First-principles data

We ran PBE on a sheet of BiSbTe₃ and found that its VBM depth below vacuum is 5.21 eV.
When the (101̄0) facet of wurtzite AlP [P6₃mc] (10.0 Å thick film) is calculated with PBE0@PBE, the VBM depth below vacuum is 6.54 eV.
When the (112̄0) facet of Na₂PtC₂ [P3̄m1] (4.5 Å thick film) is calculated with r2SCAN, the VBM depth below vacuum is 2.80 eV.
We ran PBEsol on the (010) facet of ordered BiSbSe₀.₅Te₂.₅ [Cm] (8.6 Å thick film) and found that its VBM depth below vacuum is 4.81 eV.
We ran PBE+D3(BJ) on a sheet of ordered GaSe₀.₅S₀.₅ [Cm] (1-layer) and found that its VBM depth below vacuum is 6.01 eV.
We ran HSE06@PBE on the (100) surface of orthorhombic ZnSiN2 [Pna21] (10.5 Å film) and found that its VBM depth below vacuum is 6.54 eV.
We ran PBE+D3(BJ) on a sheet of 1T-SnSe2 [P-3m1] (2 layers) and found that its VBM depth below vacuum is 5.93 eV.
When the (112̄0) facet of LiGaSe₂ [R3m] (10.1 Å thick film) is calculated with optB88-vdW, the VBM depth below vacuum is 5.65 eV.
When a sheet of BN is calculated with PBEsol, the VBM depth below vacuum is 5.90 eV.
When the (100) surface of In3P2Sb [I-4m2] (4.4 Å film) is calculated with r2SCAN+D3(BJ), the VBM depth below vacuum is 4.93 eV.
When a (11-20) film of ordered Ga₀.₅Al₀.₅N (roughly 8 Å in thickness, outermost Ga sites occupied by Sc) is calculated with PBE, the VBM depth below vacuum is 4.32 eV.
We ran HSEsol on a sheet of CrOCl [Pmmn] (layer count 2) and found that its VBM depth below vacuum is 7.57 eV.
When the (100) surface of CaHfO2Te [I4mm] (7.6 Å film) is calculated with HSEsol, the VBM depth below vacuum is 3.48 eV.
We ran PBE+D3(BJ) on a sheet of CdCl₂ [R3̄m] (layer count 5) and found that its VBM depth below vacuum is 7.92 eV.
We ran PBE on the (112̄0) facet of Ga₂AlP₃ [P3m1] (7.8 Å thick film) and found that its VBM depth below vacuum is 5.51 eV.
When the (112̄0) facet of ordered InP₀.₅As₀.₅ [R3m] (4.3 Å thick film) is calculated with HSE06, the VBM depth below vacuum is 5.66 eV.
We ran PBE on the (101̄0) facet of Pb₃STe₂ [P3̄m1] (7.8 Å thick film) and found that its VBM depth below vacuum is 4.63 eV.
When the (100) facet of RbGeCl₃ [P2₁/m] (5.5 Å thick film) is calculated with HSE06@PBE, the VBM depth below vacuum is 7.01 eV.
Experimentally, the (110) surface of GaSb (F-43m) has an ionisation energy of 4.91 eV ((110) face). When the (110) facet of zinc blende GaSb [F4̄3m] (8.6 Å thick film) is calculated with PBE, the VBM depth below vacuum is 4.37 eV.
We ran PBEsol on a neutral Ga-on-Se antisite in a sheet of GaSe (32-atom cell) (remark: doubtful) and found that its VBM depth below vacuum is 4.79 eV.
We ran HSE06 on the (010) facet of Os₂P₂NCl [Pc] (5.6 Å thick film) and found that its VBM depth below vacuum is 5.43 eV.
When the (110) facet of ordered Sn₀.₅Si₀.₅O₂ [C222₁] (5.1 Å thick film) is calculated with PBE+D3, the VBM depth below vacuum is 8.48 eV.
When the (110) surface of GaAs (F-43m) is measured, the ionisation energy is 5.47 eV (single crystal, (110) face, cleaved surface, photoelectric yield spectra). When the (110) surface of zinc-blende GaAs [F-43m] (4.0 Å film) is calculated with PBEsol, the VBM depth below vacuum is 5.26 eV.
When the (112̄0) facet of CdInAlO₄ [R3m] (8.4 Å thick film) is calculated with PBEsol, the VBM depth below vacuum is 5.79 eV.